[r2SCAN+SOC] In2Se (P63/mmc): average volume per atom = 27.9 Å³ per atom
[rVV10] SbBO3 (P-1): a-axis length = 4.632 Å, lattice parameter b = 4.877 Å, length of lattice vector c = 6.517 Å, ρ_calc = 4.311 g cm⁻³, mean NN distance = 1.517 Å, avg. interlayer spacing = 6.164 Å
[r²SCAN] InNb4C2Se (P-6m2), (11-20)-oriented surface, 8.1 Å thin film: specific surface energy = 2.04 J/m²
[r²SCAN] SnGaZnSb3 (Imm2), (100)-oriented surface, 8.8 Å thin film: mean density of states in a window of roughly ±0.2 eV centred on EF = 0.231 states/eV per atom
[GGA-PBEsol] monazite-type BiPO4 (P2_1/c): theoretical largest energy gap near the Fermi level = 3.830 eV, theoretical energy gap between occupied and unoccupied states = 3.830 eV; vs expt.: band gap 3.92 eV (powder, diffuse reflectance)
[DFT-LDA] Al2FeMn (Fm-3m), (110)-oriented surface, 4.1 Å thin film: work function Φ = 4.58 eV
[GGA-PBEsol] GaZn2Au2Sc (P-3m1), (11-20)-oriented surface, 8.9 Å thin film: mean density of states in a window of roughly ±0.2 eV centred on EF = 0.411 states/eV per atom
[r2SCAN+rVV10] AgCoZr4 (P4/mmm), neutral cobalt self-interstitial, 24-atom supercell: mean density of states in a window of roughly ±0.4 eV centred on EF = 0.674 states/eV per atom, spin polarisation near the Fermi level = 0.30 %, total spin moment per cell = 4.345 Bohr magnetons, max. atomic spin moment ms = 1.470 Bohr magnetons